{"compound": "ZnBeSi₂N₄", "space_group": "I4̄", "method": "r2SCAN", "E_form [eV per atom]": -1.13}
{"compound": "Sr₄Bi₂Se", "space_group": "I4̄2d", "method": "r2SCAN+rVV10", "net magnetization [Bohr magnetons per atom]": 0.00}
{"compound": "V2Mo2O11", "space_group": "Pmmn", "method": "r2SCAN", "atomic volume [A^3/atom]": 13.5}
{"compound": "LuAuAl2", "space_group": "P4/mmm", "system": "(221) surface", "method": "PBEsol", "work function [eV]": 3.77}
{"compound": "zircon-type dysprosium vanadate", "method": "r2SCAN", "atomic volume [A^3/atom]": 13.2, "experiment": "volume = 13.42 Å³/atom (diffraction)"}
{"compound": "orthorhombic CaHfO3", "space_group": "Pnma", "method": "r2SCAN+U, scaled to measurement", "r2SCAN+U-derived photon energy of Mn(II) emission [eV]": 2.11}
{"compound": "Li₃Ti₇Ir₇Cu₃Ga₃Sb₄ (101̄1)", "space_group": "R3", "method": "r2SCAN", "remark": "may be polar", "specific surface energy [J/m^2]": 1.57}
{"compound": "Li₄(C₆H₄BO₃)(C₆H₄O₃N)₃·4H₂O", "space_group": "P1", "method": "r2SCAN+D4", "volumetric mass density [g/cm^3]": 1.61}
{"compound": "Ta₃Ga₂N₂ (0001)", "space_group": "P6̄m2", "method": "r2SCAN", "adsorption energy E_ads of H at the r2SCAN level [eV]": -0.46}
{"compound": "HfMnAs₂", "space_group": "P3̄m1", "system": "elements: metals", "method": "r2SCAN", "minimum site-exchange energy of two unlike atoms [eV]": 0.94}
{"compound": "La₃As₂S (010)", "space_group": "Immm", "method": "r2SCAN", "work function [eV]": 2.69}
{"compound": "nickel monoboride", "space_group": "I4₁/amd", "method": "r2SCAN", "bulk elastic modulus [GPa]": 277}
{"compound": "Ba2MgMoO6", "space_group": "Fm-3m", "system": "ion: O, by: vacancy, directions: 1", "method": "a search for hops corrected in HSE06 (with a learned potential, which alone relaxed some or all structures)", "O vacancy migration barrier along the lowest-energy path (HSE06) [eV]": 1.30}
{"compound": "Cu₂ZnGeTe₄", "space_group": "I4̄", "method": "r2SCAN+rVV10", "net magnetization [Bohr magnetons per atom]": 0.00}
{"compound": "Ta₃Be₂Si", "space_group": "Cmcm", "method": "r2SCAN", "shear modulus [GPa]": 148, "Young's modulus [GPa]": 359}
{"compound": "Hf₁₆O₃₁Te", "space_group": "P1", "method": "r2SCAN", "volumetric mass density [g/cm^3]": 10.10, "cohesive energy per atom [eV per atom]": 7.60}
{"compound": "LaNb₃O₉", "space_group": "P3̄c1", "method": "r2SCAN", "volumetric mass density [g/cm^3]": 5.16, "cohesive energy per atom [eV per atom]": 6.84}
{"compound": "Nb₁₄Sn₃Bi₂", "space_group": "P4mm", "method": "r2SCAN+rVV10", "E_form [eV per atom]": 0.02}
{"compound": "rutile GeO2", "space_group": "P42/mnm", "system": "(100) surface, slab: large", "method": "the study of adsorption in HSE06 (starting from r2SCAN's structures)", "E_ads of OH (HSE06) [eV]": 2.09}
{"compound": "Ta₅ReSi₂", "space_group": "P4̄m2", "method": "r2SCAN", "E_form [eV per atom]": -0.39}
{"compound": "vanadium diphosphide", "space_group": "I4/mcm", "method": "r2SCAN", "shear modulus [GPa]": 97, "Young's modulus [GPa]": 236}
{"compound": "Rb6PtTe2", "space_group": "Immm", "method": "r2SCAN+rVV10", "shear modulus [GPa]": 5, "Young's modulus [GPa]": 14}
{"compound": "Cd2Au2O7", "space_group": "Fd-3m", "method": "r2SCANh", "computed VBM–CBM gap [eV]": 1.13}
{"compound": "Ga2SbP", "space_group": "I-42d", "method": "r2SCAN+rVV10", "net magnetization [Bohr magnetons per atom]": 0.00}